DFT results

According to hybrid DFT (HSE06), a neutral vacant Al site in orthorhombic AlPd5Pt2 in Pbam (simulation box of 32 atoms) has a D(E) averaged from about 0.4 eV below to about 0.4 eV above EF of 0.756 states/eV per atom. According to hybrid DFT (HSE06), Cu on the Ag site (next to 2 Ag, 4 Al and 6 Zn) in monoclinic Ag3Al2Zn4 in C2/m (site fraction 1/12) has an energy of substitution of -0.07 eV. At the PET-MAD-S 1.6 (machine-learned potential) level, the (101) surface of PtAl4Ge in P4/mmm (10.3 Å film) shows a γ_surf of 1.10 J/m2. According to r2SCAN+D3(BJ), Sc on the Ta site (next to 3 S and 3 Se) in trigonal Hf2SSe7Ta2 in P3m1 (site fraction 1/6) has an energy of substitution of -2.74 eV. At the SOGGA11 level, Nb on the vanadium site (site 2 of 2) in monoclinic Mo8V3 in C2/m (site fraction 1/9) shows a D(E) averaged from about 0.4 eV below to about 0.4 eV above EF of 0.599 states/eV per atom. At the hybrid DFT (HSE06) level, the (10-10) surface of FeCo8Ni3 in P-31m (3.7 Å film) shows a magnetic moment per atom of 1.85 μB/atom. At the DFT (LDA) level, tetragonal As4BeCdGe2 in I-4 (remark: doubtful: the gap is so narrow that the bands may be inverted) shows an average electron effective mass of 0.02 mₑ. At the r2SCAN+rVV10 level, Mn on the Fe site in tetragonal FeIrO4 in I41md (site fraction 1/4) (remark: doubtful: the cells may be in different spin or electronic states, so their differences needn't come from the stated change) shows a net spin magnetic moment per cell of 3.39 μB. At the r2SCAN+rVV10+SOC level, the (10-10) surface plane of hexagonal Te2Ti6Zn in P-62m (18.3 Å thick) shows a calculated band gap of 0.00 eV. In the lab, SiSe2 (Ibam) shows a volume of 28.28 Å³/atom (diffraction). At the HSE06+D3 level, tetragonal silicon diselenide in P-4m2 shows a mean atomic volume of 25.6 Å³/atom. At the r2SCAN+SOC level, Sb substituting for Si in LiNi2Si in Fm-3m (1 in 8) shows a D(E) averaged from about 0.4 eV below to about 0.4 eV above EF of 0.540 states/eV per atom. At the DFT (r2SCAN) level, monoclinic LaO8Sc2Y in Cm shows a median ħω of optical transitions of 8.588 eV and an energy relative to the composition-weighted average of YScO4 and LaScO4 in their Cm forms of 12.68 meV/atom.